Crystal, Space group, Case, experiment, Method, Cell length a [Å], Unit-cell parameter c [Å], Crystal density [g/cm³], Mean distance to the closest neighbouring atom [Å], Shortest C–X distance (X in the first shell) [Å], First-shell C bond distance (max.) [Å]
CdZnC4N4S4, I-4, -2.4% biaxial strain parallel to (001), "unstrained CdZnC4N4S4 (I-4): a = 11.135, c = 4.376 Å (X-ray diffraction)", GGA-PBEsol, 10.76, 4.894, 2.402, 1.458, 1.175, 1.175